Calculated properties

* Ga4CN2O (I-42m): SOGGA ΔEf -0.60 eV atom⁻¹
* Pd2NbHf3 (P4mm): r2SCAN+rVV10 ΔEf -0.40 eV atom⁻¹
* InTi2S (R3m): BEEF-vdW mean atomic volume 18.0 Å³/atom
* ordered Sn0.25Si0.25Ge0.5 (P-4m2): HSE06 hybrid DFT calculated energy gap 0.62 eV
* ZnInGa (P4/nmm): HSE06 hybrid DFT ΔEf 0.06 eV atom⁻¹
* Al2AgZr (P4/mmm): HSE06 hybrid DFT (remark: doubtful: it includes the strain energy of another functional's geometry) ΔEf -0.40 eV atom⁻¹
* KLiTe (P4/nmm): DFT (PBEsol) mean atomic volume 28.9 Å³/atom; vs observed: volume 30.12 Å³/atom (diffraction)
* Pb2BiSbSe5 (Cm): r2SCAN meta-GGA direction-averaged hole mass mh (harmonic mean) 0.242 m_e
* Sn7S2Se2Te3 (R-3m): PET-OMat-S (machine-learned potential) G_VRH 22.34 GPa, Young's modulus (Voigt–Reuss–Hill average) 57.63 GPa, elastic modulus C11 74.86 GPa, elastic modulus C12 28.50 GPa, elastic modulus C13 36.09 GPa, elastic modulus C33 61.15 GPa
* cubic spinel Ga2ZnO4, at 6 GPa: r2SCAN meta-GGA calculated energy gap 3.38 eV
* Cu3Sr2O5 (Cmmm): r2SCAN meta-GGA mean atomic volume 13.1 Å³/atom
* Ta2ScLuO8 (C2): DFT-LDA direction-averaged hole mass mh (harmonic mean) 2.002 m_e
* Ba2H3Br (P-3m1): SevenNet-0 (machine-learned potential) mean atomic volume 22.4 Å³/atom; vs observed: volume 21.56 Å³/atom (diffraction)
* Tl2AsF5 (I4mm): DFT-LDA ΔEf -2.03 eV atom⁻¹
* La6Al2O (Fm-3m): MACE-MPA-0 (machine-learned potential) lowest q = 0 optical phonon frequency ν_opt (minus sign if imaginary) 19.96 cm⁻¹
* Mg3BaO4 (Cmmm): DFT (PBEsol) (remark: without LO-TO splitting) ω_max(Γ) 571 cm⁻¹
* ordered Ga0.5Al0.5As0.5Sb0.5 (P3m1): PET-MAD-S 1.6 (machine-learned potential) G_VRH 34.75 GPa, Young's modulus (Voigt–Reuss–Hill average) 86.95 GPa, elastic modulus C11 108.9 GPa, elastic modulus C12 35.27 GPa, elastic modulus C13 28.48 GPa, elastic modulus C33 122.0 GPa
* TaBa2RbO5 (Immm): GW (G0W0@HSE06) calculated smallest direct gap 5.127 eV
* ordered ZnYCuAs1.5P0.5 (Cm): HSE06 hybrid DFT calculated smallest direct gap 0.534 eV, direction-averaged hole mass mh (harmonic mean) 0.181 m_e
* KBeSb (P63/mmc): DFT (PBEsol) direction-averaged hole mass mh (harmonic mean) 0.277 m_e, G_VRH 24.60 GPa, Young's modulus (Voigt–Reuss–Hill average) 59.21 GPa, elastic modulus C11 100.8 GPa, elastic modulus C12 25.29 GPa
* LiO (P4_2/mnm), (001) plane strained biaxially by -3%, remaining dimensions unchanged: HSE06 hybrid DFT average nearest-neighbor distance ⟨dNN⟩ 1.682 Å, minimum first-shell distance around O 1.486 Å, d_max from O to its first coordination shell 1.486 Å
* CrSi2 (Fddd), +3% biaxial strain in the (001) plane, other dimensions held: r2SCAN+rVV10 strain energy per atom 28.90 meV/atom, avg. in-plane stress (+ = tension) 12.27 GPa
* ordered Ga0.8Al0.2As0.2Sb0.8 (R3m): r2SCAN meta-GGA mean atomic volume 27.8 Å³/atom
* PbRaSe2 (R-3m): DFT (PBEsol) (remark: without LO-TO splitting) ω_max(Γ) 138 cm⁻¹
* CuSiSO2 (Pmc2_1), at 4 GPa: r2SCAN+rVV10 (remark: doubtful: the k-mesh, or the interpolation on it, may be too coarse) largest single-site spin moment (m_max) 0.255 Bohr magnetons
* MoWNbC3 (Amm2): r2SCAN meta-GGA calculated energy gap 0.00 eV
* CeRb2CsCl6 (R3): MACE-MPA-0 (machine-learned potential) (remark: without LO-TO splitting) ω_max(Γ) 219 cm⁻¹
* GdTaO4 (P2/c), +1% biaxial strain in the (001) plane: r2SCAN0 mean atomic volume 12.7 Å³/atom; vs observed: unstrained GdTaO4 (P2/c): volume 12.61 Å³/atom (diffraction)
* Cu3K3Sb2 (R-3m): PET-OMAD-S (machine-learned potential) bulk modulus 22 GPa
* ordered Mg0.5Zn0.5Hf0.5Ti0.5N2 (P2/m): rSCAN (remark: doubtful: it includes the strain energy of another functional's geometry) E_mix (ref. Mg2HfTiN4 and Zn2HfTiN4, both P2/m) -10.39 meV/atom
* AuLa2LiO2Se2 (P-4m2), (001) biaxial strain, ε = +0.8%: revPBE0 calculated energy gap 2.89 eV
* ordered In0.375Ga0.625Sb (I-4m2): DFT-LDA G_VRH 26.44 GPa, Young's modulus (Voigt–Reuss–Hill average) 67.64 GPa, maximum zone-centre phonon frequency ω_max of the modelled cell 210.8 cm⁻¹, E_mix (ref. InSb and GaSb, both F-43m) 17.45 meV/atom, isotropic Poisson ratio (VRH) 0.279, empirically estimated Vickers hardness 3.992 GPa